Computed values

As2 In3 P1 (space group P3m1)
functional: SevenNet-l3i5 (machine-learned potential)
average volume per atom: 29 Å³ per atom

N1 Ta1 Ti1 (space group Cmmm), (100) face, 7.0 Å film
functional: PBE
mean nearest-neighbour (NN) spacing: 2.092 Å
film thickness measured between the outermost atomic centers: 6.099 Å
shortest interatomic distance: 2.015 Å

Cs1 O2 (space group I4/mmm), point defect O_i^{0}, under -2% of biaxial strain in the (001) plane, 24-atom cell
functional: PBEsol
average DOS within approximately ±0.4 eV of the Fermi level: 1.165 states/eV per atom

Co1 Fe1 (space group Cmmm), (010) face, 8.0 Å film
functional: PBEsol
work function: 5.0 eV

As2 Mg3 (space group Pn-3m)
functional: HSE06
calculated band gap: 1.4 eV
experimental value: As2 Mg3 (cubic, Ia-3): band gap = 2.6 eV

Pt1 Si4 Ti3 (space group Pm), point defect B_i^{0}, 32-atom cell, from the pure elements
functional: SevenNet-l3i5 (machine-learned potential)
formation energy: 1.2 eV

Cu1 P2 (space group P21/c)
functional: PBE+D3
calculated band gap: 0.8 eV
experimental value: band gap = 1.51 eV (optical absorption edge at room temperature)

MgCd2Zn3O6 (space group P3m1), neutral Cd vacancy (site 2 of 2), 36-atom cell, from the pure elements
functional: SCAN
remark: doubtful: it includes the strain energy of another functional's geometry
formation energy: 5.3 eV

wurtzite Si0.5Ge0.5, (10-10) face, 16.9 Å film, hydrogen-capped
functional: r2SCAN
EA: 3.6 eV

ordered Ge0.4Si0.6 (space group C2/m), (001) face, 10.6 Å film, hydrogen-capped
functional: LDA
EA: 3.6 eV

CrB-type YGe (space group Cmcm), (110) face, 12.0 Å film
functional: PET-MAD-S 1.6 (machine-learned potential)
surface energy per unit area: 1.7 J m-2

Mg3CdPb2O8 (space group R-3m)
functional: MACE-MPA-0 (machine-learned potential)
formation enthalpy: -1.8 eV per atom

Sn1 Te4 Zr1 (space group P-3m1)
functional: PBE+D3(BJ)
average DOS within approximately ±0.4 eV of the Fermi level: 0.423 states/eV per atom

Ag2In3 (space group P-3m1), (0001) surface, 5.8 Å film
functional: r²SCAN+D4
remark: doubtful
average DOS within approximately ±0.2 eV of the Fermi level: 0.238 states/eV per atom

α-Rh2As
functional: WC
average DOS within approximately ±0.4 eV of the Fermi level: 0.405 states/eV per atom

Pt1 Si2 Zr1 (space group Pmc21), (010) face, 6.9 Å film
functional: PBE
remark: doubtful: it includes the strain energy of another functional's geometry
surface energy per unit area: 2.3 J m-2